[r²SCAN] LuMn2Sn2 (space group I4/mmm) (remark: not the ground state; doubtful): V/N = 22 Å^3/atom
[PET-OMAD-S (machine-learned potential)] Hg6S2SeTe3 (space group Pmmm): V/N = 24 Å^3/atom
[GGA-PBEsol] CoRu7 (space group Fm-3m): V/N = 13 Å^3/atom
[GGA-PBEsol] Cs3KRb2O6 (space group Imm2): V/N = 23 Å^3/atom
[EAM (force field)] MgFePd6 (space group Fmm2): V/N = 15 Å^3/atom
[MACE-MPA-0 (machine-learned potential)] K3Na2AuO2Te (space group P-4m2), -2% equibiaxial strain in (001): V/N = 27 Å^3/atom
[GGA-PBEsol] KLiCdS2 (space group C2/m): V/N = 24 Å^3/atom
[r²SCAN] MgVCl6 (space group R-3): V/N = 22 Å^3/atom
[HISS+SOC] Mo6C5 (space group C2/m): V/N = 11 Å^3/atom
[MACE-MPA-0+D3(BJ) (machine-learned potential)] In6NP3As2 (space group Pm): V/N = 25 Å^3/atom
[rVV10] Sn2NiF6 (space group P-3), spins ferromagnetic: V/N = 14 Å^3/atom
[optPBE-vdW] cubic Laves phase LaNi2: V/N = 17 Å^3/atom; vs experimental value: volume = 15.86 Å³/atom (diffraction)
[r²SCAN] Cu2ZnSnS2Se2 (space group Fmm2): V/N = 21 Å^3/atom
[LDA] Li2CdSi (space group Fm-3m): V/N = 15 Å^3/atom
[PET-OMat-S (machine-learned potential)] Fe2ZrGa2 (space group I4/mmm): V/N = 15 Å^3/atom
[GGA-PBEsol] Lu3ScGe4 (space group Cm), -2% equibiaxial strain in (010): V/N = 19 Å^3/atom
[r²SCAN+rVV10] C8H20Cu2I2N4S4 (space group P-1), pressurized to 2 GPa: V/N = 11 Å^3/atom; vs experimental value: C8H20Cu2I2N4S4 (P-1) at ambient pressure: volume = 12.75 Å³/atom (296 K, diffraction)
[MACE-MPA-0+D3(BJ) (machine-learned potential)] SrWO4 (space group P2/c), +1.5% [001] uniaxial strain: V/N = 14 Å^3/atom
[GGA-PBEsol] Na5NpO6 (space group C2/m): V/N = 13 Å^3/atom; vs experimental value: volume = 13.07 Å³/atom (298 K, diffraction)
[HSE06+D3] C8H18N2Se4 (space group C2/m): V/N = 12 Å^3/atom
[PET-OMat-S (machine-learned potential)] CoCuAl (space group F-43m): V/N = 14 Å^3/atom
[r²SCAN] In4GaP4Sb (space group R3m): V/N = 26 Å^3/atom
[MACE-MPA-0 (machine-learned potential)] Au2CuIn4 (space group C2/m), pressurized to 1 GPa: V/N = 22 Å^3/atom
[GGA-PBEsol] Ta2O5 (space group Pbam): V/N = 17 Å^3/atom; vs experimental value: Ta2O5 (Pmmm): volume = 12.73 Å³/atom (diffraction)
[r²SCAN] SrLaCuS3 (space group Cmcm), -1.6% [010] uniaxial strain: V/N = 24 Å^3/atom
[rev-vdW-DF2] Pt3MoTeSe7 (space group P3m1), pressurized to 1 GPa: V/N = 21 Å^3/atom
[vdW-DF2] Ir4Cu3Al (space group I4/mmm): V/N = 15 Å^3/atom
[MACE-MPA-0 (machine-learned potential)] Mg3Cd2HgSe6 (space group P3m1): V/N = 29 Å^3/atom
[r²SCAN] In2Ga2Al3Sb7 (space group R3m): V/N = 31 Å^3/atom
[MACE-MPA-0 (machine-learned potential)] Ta2WMo6 (space group C2/m), +2% [001] uniaxial strain: V/N = 16 Å^3/atom
[Stillinger-Weber (force field)] Cd5Zn2Se7 (space group R3m), +0.5% equibiaxial strain in (0001): V/N = 26 Å^3/atom
[EAM (force field)] NiAl3 (space group Pmmm), -2.4% equibiaxial strain in (010): V/N = 14 Å^3/atom